Task: estimate the r2SCAN meta-GGA result for TiNbAl6 (Cmme) (at a pressure of 4 GPa).
Answer: length of lattice vector a 5.357 Å, cell parameter along the b axis 8.485 Å, cell length c 10.71 Å, D_calc 4.129 g/cc, average nearest-neighbour interatomic distance 2.667 Å and minimum first-shell coordination distance d_min of Al 2.653 Å

Task: estimate the r2SCAN meta-GGA result for NbV5 (P-3m1) (-1% [0001] uniaxial strain).
Answer: length of lattice vector a 4.325 Å, cell length c 5.214 Å, D_calc 6.833 g/cc, average nearest-neighbour interatomic distance 2.534 Å, minimum first-shell coordination distance d_min of Nb 2.607 Å and distance from niobium to the furthest atom in its first coordination sphere 2.658 Å

Q: What does r2SCAN+D3(BJ) give for ScOBr (Pmmn)?
A: The length of lattice vector a is 3.546 Å, the cell parameter along the b axis is 3.937 Å, the cell length c is 8.671 Å, the D_calc is 3.865 g/cc and the average nearest-neighbour interatomic distance is 2.265 Å.
In experiments on it, a = 3.55, b = 3.954, c = 8.7 Å (293 K, diffraction, on the paper's own axes).

Task: estimate the r2SCAN+rVV10 result for Ge2ZrF8 (C2/m) (-0.5% [010] uniaxial strain).
Answer: length of lattice vector a 9.160 Å, cell parameter along the b axis 7.213 Å, cell length c 5.070 Å, D_calc 3.973 g/cc, average nearest-neighbour interatomic distance 1.962 Å and minimum first-shell coordination distance d_min of Zr 2.015 Å

Q: What does DFT (PBEsol) give for In2MnZr2S6 (C2/m)?
A: The length of lattice vector a is 6.259 Å, the cell parameter along the b axis is 10.88 Å, the cell length c is 7.577 Å, the D_calc is 4.415 g/cc, the average nearest-neighbour interatomic distance is 2.620 Å and the lattice parameter β (conventional cell) is 106.1 degrees.

Q: What does HSE06+D3 give for Bi3SbSeTe5 (R3m)?
A: The length of lattice vector a is 4.305 Å, the cell length c is 61.55 Å, the D_calc is 7.390 g/cc, the average nearest-neighbour interatomic distance is 3.022 Å, the minimum first-shell coordination distance d_min of Te is 2.989 Å and the distance from tellurium to the furthest atom in its first coordination sphere is 3.245 Å.

Q: What does r2SCAN meta-GGA give for CuGeAsSe (R3m)?
A: The length of lattice vector a is 3.949 Å, the cell length c is 19.33 Å, the D_calc is 5.535 g/cc and the average nearest-neighbour interatomic distance is 2.366 Å.

Q: What does r2SCAN meta-GGA give for K2TiN2 (P-3m1) (-2.4% biaxial strain in the (0001) plane)?
A: The length of lattice vector a is 3.099 Å, the cell length c is 10.64 Å, the D_calc is 2.892 g/cc, the average nearest-neighbour interatomic distance is 2.283 Å, the minimum first-shell coordination distance d_min of K is 2.570 Å and the distance from potassium to the furthest atom in its first coordination sphere is 2.570 Å.

Q: What does r2SCAN meta-GGA give for InF3 (R-3c) (remark: doubtful: the pseudopotential, basis or grid may have caused an error)?
A: The length of lattice vector a is 5.246 Å, the cell length c is 14.71 Å and the D_calc is 4.885 g/cc.
Experiment gives it a = 5.41, c = 14.377 Å (diffraction) and a density of 4.39 g/cm³ (hexagonal, 298 K).

Task: estimate the DFT (PBEsol) result for PuSb (Fm-3m).
Answer: length of lattice vector a 6.134 Å, D_calc 10.53 g/cc and average nearest-neighbour interatomic distance 3.067 Å
Experimentally, it has a = 6.24 Å (300 K) and a density of 9.86 g/cm³ (fcc).

Q: What does DFT (PBEsol) give for La3CoInS7 (P6_3) (without spin polarization)?
A: The length of lattice vector a is 9.944 Å, the cell length c is 6.211 Å, the D_calc is 5.088 g/cc and the average nearest-neighbour interatomic distance is 2.508 Å.
Experiment gives La3CoInS7 (P63) a = 10.131, c = 6.276 Å (X-ray diffraction).

Q: What does r2SCAN+D3(BJ) give for Au2N4TeSe (P1)?
A: The length of lattice vector a is 3.792 Å, the cell length c is 8.088 Å, the D_calc is 5.671 g/cc and the average nearest-neighbour interatomic distance is 1.794 Å.

Task: estimate the HSE06 hybrid DFT result for Mg2Sc2O5 (P6_3/mmc) (-3% [1-100] uniaxial strain).
Answer: length of lattice vector a 3.295 Å, cell length c 22.65 Å, D_calc 3.328 g/cc, average nearest-neighbour interatomic distance 1.984 Å, minimum first-shell coordination distance d_min of Sc 1.925 Å and distance from scandium to the furthest atom in its first coordination sphere 2.197 Å

Task: estimate the DFT (PBEsol) result for MnFe3 (Pmma) (+3% [100] uniaxial strain).
Answer: length of lattice vector a 4.041 Å, cell parameter along the b axis 3.946 Å, cell length c 5.473 Å, D_calc 8.466 g/cc, average nearest-neighbour interatomic distance 2.393 Å and minimum first-shell coordination distance d_min of Mn 2.380 Å

Task: estimate the HSE06+D3 result for SbSe2 (C2/m) ((001) in-plane biaxial strain of +1%).
Answer: length of lattice vector a 16.37 Å, cell parameter along the b axis 4.087 Å, cell length c 12.28 Å, D_calc 5.590 g/cc, average nearest-neighbour interatomic distance 2.505 Å and minimum first-shell coordination distance d_min of Se 2.355 Å

Q: What does r2SCAN+rVV10 give for B2NP (P3m1)?
A: The length of lattice vector a is 2.817 Å, the cell length c is 19.22 Å, the D_calc is 2.512 g/cc and the average nearest-neighbour interatomic distance is 1.695 Å.